double perovskite Cs2InSbCl6 / HSEsol / calculated band gap: 0.90 eV
TlTeBrF6 (R3m) / r²SCAN+rVV10 / calculated band gap: 2.12 eV
Mg2MnO4 (P4122) / r²SCAN+U / calculated band gap: 2.73 eV
Cd2TcO4 (Pbam) / r²SCAN / calculated band gap: 0.97 eV
Ni8PbBi (Cm) / HSE06 / calculated band gap: 0.00 eV
RbBF4 (F-43m) / HSE06 / calculated band gap: 9.34 eV
Sn(TeO3)2 (P-3) / PBE / calculated band gap: 2.89 eV
LiNiO2 (C2) / r²SCAN+U+rVV10 / calculated band gap: 0.69 eV [experiment: LiNiO2 (R-3m): band gap 0.4 eV (powder)]